Computed values

LiBaPO4 in P6_3 | diffusion Monte Carlo on cohesion (with LDA's fixed nodes) | cohesive energy by diffusion Monte Carlo: 5.55 eV per atom
Li2MgBr4 in Cmmm | HSE06 | calculated least direct gap: 5.84 eV | calculated band gap with spin-orbit coupling: 5.66 eV
ZnBeTe2 in I-42d | r2SCAN | magnetic moment: 0.0 μB/atom
HfSe3 in P2_1/m | r2SCAN | magnetic moment: 0.0 μB/atom
NaAlTiO4 in Pmc2_1 | HSE06 | calculated least direct gap: 3.92 eV
Cd2Ge2As3N in C2 | r2SCAN | bulk modulus: 74 GPa
Rh2Ge3 in R-3c | derived from r2SCAN and from the RPA on formation and cohesion (on r2SCAN's orbitals) | disagreement between the RPA's formation energy and the functional's: 0.065 eV per atom
RbNa(OH)2 in I4/mcm | r2SCAN+rVV10 | formation energy: -1.4 eV/atom
(BrOF2)(PF6) in Pna2_1 | diffusion Monte Carlo on cohesion (with LDA's fixed nodes, against r2SCAN+rVV10) | correction by diffusion Monte Carlo to the cohesive energy: -0.23 eV per atom
La3SiSb in Pnma | r2SCAN+rVV10 | shear modulus: 27 GPa | Young's modulus: 70 GPa
BaBi2W4O16 in C2/c | r2SCAN+rVV10 | formation energy: -2.3 eV/atom
FeIrO4 in Cmmm | r2SCAN+U | largest atomic moment: 3.91 μB | magnetisation: 0.00 T | size of the spin polarisation at Fermi level: 0.00 % | lead of parallel spins over the best other order: -5 meV per magnetic atom
Gd2CoSn4 in Amm2 | r2SCAN (remark: the magnetic order is undecided) | magnetic moment: 0.0 μB/atom
alpha-Si3N4(0001) surface | r2SCAN | surface energy: 2.8 J/m2 [observed: Si3N4 (phase not stated): mean surface energy 1.8 J/m² (clean powder surface)]
RbLiS in P4/nmm | r2SCAN+rVV10 | bulk modulus: 29 GPa
SnVO2 in C2/m | a test of r2SCAN's magnetic order (no splitting calculated) (remark: not an altermagnet) | mean altermagnetic splitting in HSE06: 0.000 eV
CsMgH3 in R-3m | r2SCAN | magnetic moment: 0.0 μB/atom
PdSe4S2I2 in P-1 | optB86b-vdW | volume: 28 Å³/atom
PdTl2 in I4/mcm | r2SCAN | volume: 23 Å³/atom [observed: volume 21.58 Å³/atom (diffraction)]
bayerite Al(OH)3 in P2_1/c | r2SCAN+rVV10 | volume: 7 Å³/atom
Al2PN in I-42d | r2SCAN | magnetic moment: 0.0 μB/atom
Mn2Pd3(100) surface in Cmmm | r2SCAN | work function: 4.2 eV
TaRu3 in P-6m2 | r2SCAN | volume: 15 Å³/atom
NaHgSb in P63mc, (0001) surface | r2SCAN | surface energy: 0.3 J/m2
GaAl2(PO4)3 in C2 | r2SCAN | shear modulus: 32 GPa | Young's modulus: 74 GPa
Ag2AsSe3 in Imm2 | r2SCAN | density: 5.66 g/cm³ | energy above competing phases: 38 meV/atom | cohesive energy: 2.80 eV/atom | states at Fermi level: 0.47 per eV per atom
Ca3Ni7B2(10-14) surface in R-3m, no spin | r2SCAN | surface energy: 1.5 J/m2
Zr2Ge in Pnma | r2SCAN | formation energy: -0.7 eV/atom
HfZrSeS5 in Pm | r2SCAN+rVV10 | shear modulus: 24 GPa | Young's modulus: 60 GPa
SrLa2Sc2O7 in P42/mnm | HSE06 | magnetic moment: 0.0 μB/atom
CdCr2SeS3(103) surface in Imm2 | r2SCAN (remark: may be polar) | surface energy: 0.8 J/m2
Si(100) surface | r2SCAN | ionization potential: 5.1 eV [observed: ionisation energy 5.3 eV (diamond, single crystal, (100) face, clean 2x1 reconstructed surface)]